{"compound": "TaNbRu3", "space_group": "#63", "method": "DFT-HSE06", "volume [Å³ per atom]": 15.5}
{"compound": "AgCuO2", "space_group": "#12", "expt.": "AgCuO2 (R-3m): volume 12.39 Å³/atom (diffraction)", "method": "DFT-PBEsol", "volume [Å³ per atom]": 11.9}